First-principles data

C1 N2 Ta6 (P312, no. 149) by DFT (PBE) -> formation energy -0.84 eV per atom
Al2NP (P3m1) by BLYP (remark: doubtful) -> shear modulus (Hill average) 59.32 GPa, Young's modulus (Hill average) 147.9 GPa, elastic constant C11 166.5 GPa, elastic constant C12 64.20 GPa, elastic constant C13 45.60 GPa, elastic constant C33 238.0 GPa
intermetallic InBi, slab model of the (100) surface, thickness ≈ 10 Å, As substituted for the outermost Bi by DFT (PBEsol) -> calculated band gap 0.00 eV
L12 ScIn3 by DFT (PBEsol) -> volume 22.1 Å³ per atom; vs expt.: volume = 22.18 Å³/atom (diffraction)
Ge1 O8 Si1 Sn2 (Immm, no. 71) by DFT (PBE) -> electron effective mass 0.25 electron masses
Mo1 S2 Te2 W1 (Cm, no. 8), nanosheet, 2 monolayers by r²SCAN+D3(BJ) -> electron affinity 3.88 eV
rock-salt ScN (Fm-3m, no. 225), (001) face, 11.3 Å thick layer by DFT (PBEsol) -> surface energy 1.46 J/m²
gallium aluminum nitride (GaAl2N3) (Cm, no. 8), Hg incorporated on the Ga sublattice (site 1 of 2), 1 in every 6 substituted by DFT (PBEsol) -> calculated widest gap near the Fermi level 2.255 eV, calculated gap between filled and empty levels 0.000 eV; vs expt.: GaAl2N3 (alloy, P63mc): band gap = 4.87 eV (film, optical transmittance and reflectance)
S1 Se5 Sn2 Ti1 (P3m1, no. 156), neutral vacancy on the S sublattice, 36-atom host supercell, chemical potentials taken from the elemental phases by PBE+D3(BJ) -> formation energy 1.58 eV
Bi2GaAlO6 (R3), Sn substituting for Bi (site 1 of 2), 1 in 8 by optB88-vdW -> calculated widest gap near the Fermi level 1.399 eV, calculated gap between filled and empty levels 0.316 eV
orthorhombic Ta3N5, (001) face, 15.5 Å thick layer by DFT (LDA) -> ionization energy 5.16 eV; vs expt.: Ta3N5 (orthorhombic, Cmcm): ionisation energy = 6.2 eV (nanostructure, UPS)
yttrium gallium oxide (YGa3O6) (R3, no. 146) by DFT (r2SCAN) (remark: doubtful: it includes the strain energy of another functional's geometry) -> energy of mixing from Y2O3 and Ga2O3 in the R-3c structure 46.80 meV/atom
As1 Au1 Cl1 Li1 (Pmmn, no. 59), (010) face, 11.9 Å thick layer by PBE+D3(BJ) (remark: doubtful: it includes the strain energy of another functional's geometry) -> surface energy 0.67 J/m²
intermetallic VNi2, slab model of the (001) surface, thickness ≈ 8 Å, Pt substituted for the outermost Ni by DFT (PBE) -> density of states within about 0.2 eV of the Fermi level 1.075 states/eV per atom
intermetallic NiZnAl4 (I422, no. 97), (100) face, 6.0 Å thick layer by DFT (LDA) (remark: doubtful: it includes the strain energy of another functional's geometry) -> surface energy 1.28 J/m²
scandium indium aluminum nitride (Sc2InAlN4) (P2/m, no. 10), Sr incorporated on the Sc sublattice (site 1 of 2), (001) biaxial strain ε∥ = -0.5% (ordered-cell indexing), 1 of 8 sublattice sites by DFT (PBE) (remark: doubtful: the moment doesn't fit the electron count, so bands are partly filled on this k-mesh) -> net spin moment of the cell 0.528 μB, largest spin moment on one atom 0.083 μB